## La3LuSe6 (Pnnm)
BEEF-vdW results
ΔE_f: -2.01 eV atom⁻¹

## LuCd₄O₁₀B₃ (Cm)
AM05 results
lattice parameter a: 7.910 angstrom
b-axis length: 15.712 angstrom
unit cell dimension c: 3.450 angstrom
beta: 99.73 deg

## rutile GeO2 (P42/mnm)
BLYP results
G_iso: 116 GPa
isotropic Young's modulus: 286 GPa
isotropic transverse contraction ratio: 0.235
stiffness matrix element C11: 232 GPa
stiffness matrix element C12: 114 GPa
stiffness matrix element C13: 137 GPa
lab value: shear modulus = 150.8 GPa (rutile structure, 298 K, isotropic average), Young's modulus = 378 GPa (tetragonal), Poisson's ratio = 0.256 (rutile, 293 K, Hill average of single-crystal elastic constants, ultrasonic pulse), C11 = 337.2 GPa (rutile structure, 298 K), C12 = 188.2 GPa (single crystal, ultrasonics), C13 = 187.4 GPa (single crystal, ultrasonics)

## hexagonal iron germanide (P6/mmm)
DFT-HSE06 results
ΔE_f: 0.00 eV atom⁻¹

## alpha-rhodium sesquioxide
r2SCANh results
ΔE_f: -0.95 eV atom⁻¹
lab value: Rh2O3 (phase not stated): formation enthalpy = -383 kJ/mol, or -0.7939 eV/atom (298 K)

## In₃La (Pm3̄m)
revPBE+D3 results
ΔE_f: -0.52 eV atom⁻¹
lab value: formation enthalpy = -209 kJ/mol (AuCu3 type, 298 K, calorimetry)

## C15 Fe₂Zr
LAK results
ΔE_f: -0.13 eV atom⁻¹
lab value: formation enthalpy = -75 kJ/mol (298.15 K, value recommended from a review of earlier thermodynamic measurements)

## rock-salt NaCl (Fm3̄m), with r2SCAN cell and atomic positions
CAM-B3LYP results
calculated electronic band gap: 9.51 eV
lab value: band gap = 8.77 eV (direct)

## lanthanum copper oxytelluride (P4/nmm)
revTPSS results
lattice parameter a: 4.160 angstrom
unit cell dimension c: 9.174 angstrom
lab value: a = 4.178 Å (single crystal, 153 K, single-crystal X-ray diffraction)

## K3NaSn3Se8 (P4/nbm)
AM05 results
ΔE_f: -0.76 eV atom⁻¹

## BaZnOS (Cmcm), on the r2SCAN structure
r2SCAN0 results
calculated direct band gap: 4.77 eV

## rock-salt lithium bromide
vdW-DF3-opt2 results
ΔE_f: -1.60 eV atom⁻¹
lab value: formation enthalpy = -83.9 kcal/mol, or -1.82 eV/atom (NaCl type, 298 K)

## 1T-titanium ditelluride (P3̄m1)
r2SCAN-L results
net magnetic moment μ: 0.00 Bohr magnetons per atom

## rutile magnesium fluoride (P4₂/mnm)
RPBE results
remark: of the electrons alone, at long wavelengths
index of refraction: 1.41
birefringence magnitude: 0.0135
lab value: refractive index = 1.37 (at 2300 nm), size of the birefringence = 0.012 (single crystal, at 589.3 nm)

## matlockite-type barium fluoride chloride (P4/nmm)
RPBE results
longitudinal sound speed: 3.56 km s⁻¹
shear-wave speed: 1.88 km s⁻¹
Debye temperature: 212 K

## HgIn2S4 (Fd-3m)
PBE0 results
atomic volume: 23.2 Å³ per atom
lab value: volume = 22.57 Å³/atom (diffraction)

## stannite-type copper cadmium tin selenide
DFT-r2SCAN results
lattice parameter a: 5.853 angstrom
unit cell dimension c: 11.467 angstrom
lab value: a = 5.831, c = 11.394 Å (stannite, 300 K)

## YSAG (yttrium scandium aluminum garnet)
r2SCAN+D4 results
atomic volume: 11.6 Å³ per atom
lab value: volume = 11.55 Å³/atom (diffraction)

## orthorhombic perovskite calcium zirconium oxide
vdW-DF2 results
lattice parameter a: 5.876 angstrom
b-axis length: 8.171 angstrom
unit cell dimension c: 5.680 angstrom
lab value: a = 4.02 Å (perovskite, pseudocubic cell, on the paper's own axes)

## PrPt (Pnma)
revPBE results
ΔE_f: -1.10 eV atom⁻¹
lab value: PrPt (Cmcm): formation enthalpy = -206.9 kJ/mol (298 K, high temperature calorimetry)

## klockmannite CuSe (P63/mmc)
DFT-r2SCAN results
atomic volume: 19.9 Å³ per atom
lab value: volume = 19.31 Å³/atom (diffraction)

## cubic RbBH4 (F-43m)
DFT-HSE06 results
G_iso: 7.65 GPa
isotropic Young's modulus: 19.1 GPa
isotropic transverse contraction ratio: 0.250
stiffness matrix element C11: 28.7 GPa
stiffness matrix element C12: 4.8 GPa
stiffness matrix element C13: 4.8 GPa

## EuPO4 (P21/c)
DFT-PBEsol results
net magnetic moment μ: 1.00 Bohr magnetons per atom

## monoclinic aluminum molybdate
r2SCANh results
atomic volume: 14.9 Å³ per atom